Simulation summary

1. GeSi4C4Sn in P3m1, neutral C vacancy (site 3 of 4), 30-atom cell: r2SCAN DOS near EF (about ±0.4 eV) 0.104 states/eV per atom
2. RbLiS in P4/nmm, (100) surface plane, 10.9 Å slab: PBEsol surface formation energy 0.42 J m-2
3. PtNiSi₂ in Pmc2₁, (010) surface plane, 5.9 Å slab: r2SCAN surface formation energy 2.16 J m-2
4. ScAg₂ in I4/mmm, (001) surface plane, 13.5 Å slab: PBE ⟨dNN⟩ 2.936 angstrom, slab thickness between the outermost nuclei 12.07 angstrom, minimum interatomic distance 2.922 angstrom
5. InGaPAs in R3m, (11-20) surface, 8.3 Å film: PET-OMat-S+D3(BJ) (machine-learned potential) surface formation energy 0.79 J m-2
6. MnSiN2 in Pna21, Bi substituting for Si, 1 in 8: PBEsol (remark: doubtful: it includes the strain energy of another functional's geometry) substitutional energy 6.72 eV
7. ScGa₃O₆ in P3̄m1, V(O)⁰ defect (next to 4 Ga), supercell size: 30 atoms, reference: pure elements: SevenNet-0 (machine-learned potential) formation energy E_f 4.69 eV
8. Al₂InB₃As₆ in Cm: WC hole conductivity effective mass (directional harmonic mean) 0.174 mₑ
9. Si₅C in I4̄m2, N(C) defect, sublattice concentration 1/5: PBEsol unit-cell parameter a 3.587 angstrom, c-axis length 15.23 angstrom, average of the 4 shortest interatomic distances from the doping site 2.051 angstrom, change in average atomic volume -0.180 %
10. PdPb4 in Ccce: PET-MAD-S 1.6 (machine-learned potential) Hill-averaged shear modulus GH 11.84 GPa, VRH-averaged elastic modulus E 32.40 GPa, highest Gamma-point phonon wavenumber of the calculated cell 121.9 cm^-1, Hill-averaged Poisson ratio 0.369, polycrystalline longitudinal sound velocity 2.265 km s⁻¹, isotropic aggregate VS 1.033 km s⁻¹
11. RuGeS in Pmn2₁, (100) surface plane, 7.4 Å slab: PET-OMat-S (machine-learned potential) surface formation energy 1.24 J m-2
12. Co₃NiSi₈ in I4/mmm, Cu(Ni) defect, sublattice concentration 1/4: PBEsol (remark: doubtful: it includes the strain energy of another functional's geometry) substitutional energy 1.45 eV
13. H₄NF-I, V(F)⁰ defect, periodic cell with 36 atoms: PBE net spin magnetization integrated over the cell 0.958 μ_B, largest local spin magnetic moment μ_spin 0.037 μ_B
14. AlInGaPSb₂ in C222₁, (110) surface plane, 11.5 Å slab: PBE0@PBE calculated direct band gap 1.938 eV
15. InGaAlP₃ in Imm2, (010) surface plane, 4.0 Å slab: PBEsol surface formation energy 0.68 J m-2
16. tetragonal SrTiO₃ in I4/mcm: r2SCAN (remark: doubtful) hole conductivity effective mass (directional harmonic mean) 1.422 mₑ
17. MoWPt4NiSi5 in Pm: LAK (remark: doubtful: it includes the strain energy of another functional's geometry) alloy formation enthalpy from the Pm parent compounds Mo₂Pt₄NiSi₅ and W₂Pt₄NiSi₅ -3.896 meV per atom
18. CrGeTe2, (10-10) film, about 11 Å thick (on the ordered crystal's own axes): PBEsol workfunction 4.44 eV
19. 2H-SiC, (101̄0) surface plane, H-passivated thin film, t = 8.0 Å: PBEsol calculated direct band gap 3.065 eV; vs measured: bulk SiC (3C, F-43m): smallest direct gap = 6.0 eV (298 K)
20. 2H-MoTe₂, 2D form, N = 3 layers: HSE06@PBE E_vac − E_CBM 3.62 eV; vs measured: MoTe2 (P63/mmc): electron affinity = 4.14 eV (film, 5.6 nm, UPS valence edge combined with the Tauc gap)
21. MnP-type NiSi, (100) surface plane, 10.2 Å slab: PBE workfunction 4.65 eV; vs measured: NiSi (Pnma): work function = 4.82 eV
22. PtZnAl₄ in I422: LDA E_form -0.40 eV atom⁻¹
23. tetragonal LaVO₄: HSE06 calculated band gap Eg 4.52 eV; vs measured: LaVO4 (monoclinic monazite, P21/c): band gap = 3.5 eV (powder)
24. RbK₃Bi₈ in P4̄m2: r2SCAN+D3(BJ) (remark: doubtful) DOS near EF (about ±0.4 eV) 0.455 states/eV per atom
25. MnNiP in P6̄2m: vdW-DF-cx DOS near EF (about ±0.4 eV) 0.659 states/eV per atom, spin polarization ratio near the Fermi energy -46.99 %, largest local spin magnetic moment μ_spin 2.283 μ_B
26. In₃Ga₃Al₂N₈ in P3m1, V(Ga)⁰ defect (site 3 of 3), periodic cell with 48 atoms: PBE mean outward relaxation of the nearest neighbours around the defect 0.362 angstrom, maximum displacement of a host atom from its unrelaxed position 0.405 angstrom
27. Sn₄S₇Se in Cm, As(S) defect (site 3 of 7), 7.14% As doping: r2SCAN+D3(BJ) net spin magnetization integrated over the cell 1.001 μ_B, largest local spin magnetic moment μ_spin 0.268 μ_B
28. Mo₄S₆TeSe, 2D form: r2SCAN (remark: doubtful) ionization potential 5.97 eV
29. Sn3S2Se4 in P-3m1, I substituting for Se (site 1 of 2), 1 in 16: rev-vdW-DF2 (remark: doubtful) calculated widest DOS gap near the Fermi level EF 0.312 eV
30. Cu2HfP2 in P-3m1, (0001) surface, 18.2 Å film: LDA DOS near EF (about ±0.2 eV) 0.153 states/eV per atom
31. LiAuF₆ in R3̄, (101̄0) surface plane, 5.8 Å slab: HSE06@PBE calculated direct band gap 2.882 eV
32. WMoSe₃Te in C2/m, 2D form, number of layers: 1: vdW-DF2 hole conductivity effective mass (directional harmonic mean) 0.654 mₑ